First-principles data

TaN (P-62m), +1.6% biaxial strain in the (0001) plane, other dimensions held by r2SCAN => mean distance to the nearest neighbour 2.104 Å, shortest distance from Ta to its first shell of neighbours 2.063 Å, longest distance from Ta to its first shell of neighbours 2.186 Å
SrPd2SiSb (I4mm, #107) by r2SCAN => volume 21 Å³/atom
Be2Hg2STe3 (Pmm2, #25) by r2SCAN => lattice constant a 4.107 Å, lattice constant b 4.176 Å, lattice constant c 12.22 Å, density 6.606 g/cm³, mean distance to the nearest neighbour 2.518 Å
Mn2B (I4/mcm, #140) by HSE03 => volume 8 Å³/atom [experimental value: volume 9.29 Å³/atom (diffraction)]
Ag3SO4F (P-43m), -1% uniaxial strain along [110] by PBEsol => energy relative to the unstrained cell 0.045 meV/atom, uniaxial stress, positive in tension -0.084 GPa
Lu3BiO4Br4 (I4mm, #107) by r2SCAN+D3(BJ) => electron effective mass 0.50 m_e
ordered PbSe1.5S0.5 (Pm, #6) by PET-OMat-S (machine-learned potential) => elastic Debye temperature 120.6 K
CdO (I4/m, #87), +3.6% uniaxial strain parallel to [100] by PET-OMAD-S (machine-learned potential) => energy relative to the unstrained cell 3.302 meV/atom, uniaxial stress, positive in tension 1.709 GPa
AgCuAlGaTe4 (I-4, #82) by PBE0 => volume 29 Å³/atom
ordered NbW0.5Mo0.5 (Fm-3m, #225) by PBEsol => bulk modulus 242 GPa
CsRbTeF6 (P3), +1% biaxial strain in the (0001) plane by PBEsol => energy relative to the unstrained cell 0.434 meV/atom, mean in-plane stress, positive in tension 0.375 GPa
Ca3CdO4 (Cmmm, #65) by LC-ωPBE => theoretical band gap 9.6 eV
TiNiCu (I4mm, #107) by EAM (force field) (remark: doubtful: it relaxed to a cell whose proportions differ from the given one's by over 8%) => volume 14 Å³/atom
Sc3Zn2Cd (P4/mmm, #123) by r2SCAN+SOC => density of states within about 0.2 eV of the Fermi level 0.801 states/eV per atom
Sc2AsSe (R-3m, #166) by LAK => volume 21 Å³/atom
ordered Ga0.5Al0.5As (P3m1, #156), under biaxial strain of +0.5% in the (0001) plane by GFN1-xTB (tight binding) => volume 23 Å³/atom
ordered Ga0.5Al0.5N (Pmmn, #59), at a pressure of 2 GPa by rMGGAC (remark: doubtful: the run may have ended in a false, metastable or unconverged electronic or spin state) => theoretical smallest direct gap 4.077 eV
B2 YZn (Pm-3m, #221), at a pressure of 1 GPa by PBEsol => bulk modulus 70 GPa [experimental value: YZn (Pm-3m) at ambient pressure: bulk modulus 62 GPa]
MgAlNS (P4/mmm, #123) by WC => theoretical smallest direct gap 0.269 eV
Pt2CuIn (I4/mmm, #139) by LDA (remark: doubtful: it includes the strain energy of another functional's geometry) => formation energy -0.4 eV/atom
CrCoGe (P6_3/mmc, #194) by PBEsol => volume 12 Å³/atom [experimental value: volume 12.43 Å³/atom (300 K, diffraction)]
BiSeCl (P6_3mc, #186) by rev-vdW-DF2 => volume 30 Å³/atom
Ti4Nb4Se3S (I4mm, #107) by rVV10 => formation energy -0.8 eV/atom
Hg2Zn2Se3Te (Cm, #8), under biaxial strain of -2.4% in the (001) plane by r2SCAN => energy relative to the unstrained cell 7.036 meV/atom, mean in-plane stress, positive in tension -1.728 GPa